| crystal | symmetry | system | measured | theory | theoretical E$_{g}$ [eV] |
|---|---|---|---|---|---|
| scandium tantalate | Pbcn | on the lattice of AlTaO4 | - | DFT-LDA | 3.10 |
| 4H-carbon | - | - | C (diamond, Fd-3m): band gap 5.4 eV (0 K) | r²SCAN | 4.77 |
| ZrTiO4 | I-4m2 | - | ZrTiO4 (alloy, Pbcn): band gap 3.65 eV (diffuse reflectance at room temperature) | HSE | 3.83 |
| phenacite-type germanium nitride | - | +1.2% biaxial strain in the (0001) plane | - | HSE | 3.23 |
| GST | Cm | +2.4% biaxial strain in the (100) plane | unstrained Ge2Sb2Te5 (alloy, P-3m1): optical gap 0.57 eV (optical measurement) | HSE03 | 0.00 |
| AlGaO$_{3}$ | R3c | +1% uniaxial strain along [0001], other dimensions held | AlGaO3 (alloy, R-3c): band gap 6.45 eV (film, XPS energy-loss onset) | HSE06@PBE | 5.58 |
| Mn$_{2}$InB$_{2}$ | Cmmm | +5.4% shear strain between [001] and [100] | - | DFT-LDA | 0.00 |
| NiAl$_{5}$ | C2/m | +4.5% biaxial strain in the (001) plane, other dimensions held | - | rSCAN | 0.00 |
| Ba$_{2}$TiSnO$_{6}$ | P4/mmm | at 16 GPa | - | WC | 3.13 |
| PbSb2O6-type SrSb2O6 | P-31m | - | band gap 5.0 eV (powder, optical) | revTPSS | 3.12 |
| PbSi$_{2}$N$_{4}$ | Imma | - | - | GLLB-SC | 1.11 |
| ordered Zn$_{0.5}$Cd$_{0.5}$Te | R3m | +0.75% biaxial strain in the (0001) plane | - | GGA-PBE | 0.63 |
| YAl$_{7}$N$_{8}$ | P4/mmm | at 1.5 GPa | - | HSE06@PBE | 1.65 |
| yttrium fluoride | Pm$\bar{3}$m | - | - | PW91 | 7.36 |
| boron nitride | Fmm2 | +2.4% uniaxial strain along [100], other dimensions held | unstrained BN (hexagonal, P63/mmc): band gap 6.4 eV (approximate) | GW (G0W0 from PBE) | 5.00 |
| ordered Hg$_{0.5}$Mg$_{0.5}$S | P4/mmm | - | - | PBE+D3(BJ) | 0.00 |